Computed values

OsGe2 (C2/m) by rVV10 => formation energy 0.00 eV per atom
ZnCr2Se4 (Fd-3m) by BEEF-vdW => calculated min. direct gap 0.47 eV; vs expt.: band gap = 1.28 eV (cubic normal spinel, single crystal, 300 K, optical)
chalcopyrite CuGaS2 (I-42d) by r2SCAN+D4 => B_0 89 GPa; vs expt.: bulk modulus = 96 GPa (gallite, isothermal, static compression)
GaN by revPBE+D3 => B_0 181 GPa; vs expt.: bulk modulus = 210 GPa (hexagonal, Voigt average of measured single-crystal stiffnesses)
bertrandite (Be4Si2O7(OH)2) by MS2 => G (polycrystalline average) 78.0 GPa, tensile modulus (isotropic) 173 GPa, aggregate Poisson's ratio 0.111, elastic stiffness c11 224 GPa, elastic stiffness c12 8.0 GPa, elastic stiffness c13 24.6 GPa
tausonite (SrTiO3) by optB88-vdW => elastic stiffness c33 333 GPa, elastic stiffness c44 114 GPa, elastic stiffness c66 114 GPa; vs expt.: C44 = 123 GPa (cubic, single crystal)
cristobalite-type BPO4 (I-4) by HSE06 => volume per atom 10.7 Å³/atom; vs expt.: volume = 10.38 Å³/atom (diffraction)
AlB2-type NbB2 (P6/mmm) by revPBE => volume per atom 9.4 Å³/atom
half-Heusler ZrCoSb by HSEsol => cell length a 5.982 Å; vs expt.: a = 6.068 Å (half-Heusler)
cubic La2O3 by PBEsol => calculated energy band gap 3.42 eV; vs expt.: La2O3 (C-form, Ia-3): optical gap = 5.6 eV (film, onset of strong absorption, UV absorption edge)
cubanite (CuFe2S3) (Pnma) by rVV10 => formation energy -0.41 eV per atom
In4Se3 (Pnnm) by BEEF-vdW => cell length a 12.725 Å, lattice parameter b 16.068 Å, c 4.191 Å; vs expt.: a = 15.297, b = 12.308, c = 4.081 Å (orthorhombic layered, X-ray diffraction, on the paper's own axes)
alpha-CaF2 by PET-OMAD, Reuss's bound at 300 K, on a structure that the potential relaxed and DFT didn't => B_0 79 GPa; vs expt.: bulk modulus = 82.71 GPa (single crystal)
TiOBr (Pmmn) by optB86b-vdW => formation energy -2.25 eV per atom
MnBr2 (P-3m1) by optB86b-vdW => calculated energy band gap 1.91 eV; vs expt.: MnBr2 (P-3m1): band gap = 5.1 eV (film, 2 layers, 1.7 K, scanning tunnelling spectroscopy)
YAH (YAlO3) by PBE => volume per atom 12.0 Å³/atom; vs expt.: volume = 12.34 Å³/atom (diffraction)
Li2MoO3(TeO3) (P2_1/c) by r2SCAN+D3 => cell length a 5.353 Å, lattice parameter b 12.924 Å, c 8.387 Å, ∠(a, c) 124.58 °
marcasite-type FeSe2 (Pnnm) by PBE0 => spin magnetic moment of Fe 0.00 μB
CeCoIn5 (P4/mmm) by vdW-DF-cx => spin magnetic moment of Ce 0.69 μB, spin magnetic moment of Co 0.00 μB
RbSb (P2_12_12_1) by r2SCAN => volume per atom 43.7 Å³/atom; vs expt.: volume = 42.17 Å³/atom (diffraction)
Ba2TbNbO6 (I4/m) by RPBE => formation energy -2.90 eV per atom
HgTe (F-43m) by BLYP => formation energy -0.04 eV per atom; vs expt.: formation enthalpy = -7.6 kcal/mol (298 K)
NaBH4 (P4_2/nmc) by RPBE => volume per atom 10.2 Å³/atom
scheelite CaWO4 by rVV10 => calculated energy band gap 3.95 eV
Ti2AlC MAX phase (P63/mmc) by revTPSS => volume per atom 13.7 Å³/atom
brown phase BaNd2CuO5 by r2SCAN+D3 => cell length a 6.696 Å, c 5.805 Å; vs expt.: a = 6.695, c = 5.819 Å (diffraction)
cubic CaTiO3 by PBEsol => formation energy -3.19 eV per atom; vs expt.: CaTiO3 (perovskite, Pnma): formation enthalpy = -1658.5 kJ/mol, or -3.4379 eV/atom (298 K)
orthorhombic BaBr2 (Pnma), at the r2SCAN+rVV10 geometry by QSGW => calculated energy band gap 7.67 eV
Cd4As2I3 (Pa-3) by OFR2 => calculated energy band gap 1.60 eV
szomolnokite (FeSO4·H2O) (C2/c) by revPBE => volume per atom 11.2 Å³/atom; vs expt.: volume = 10.12 Å³/atom (298 K, diffraction)
LuSi (Cmcm) by r2SCAN+D4 => formation energy -0.87 eV per atom
spinel ZnFe2O4 (Fd-3m) by revPBE+D3 (remark: in its own antiferromagnetic order) => net spin moment 0.00 Bohr magnetons per atom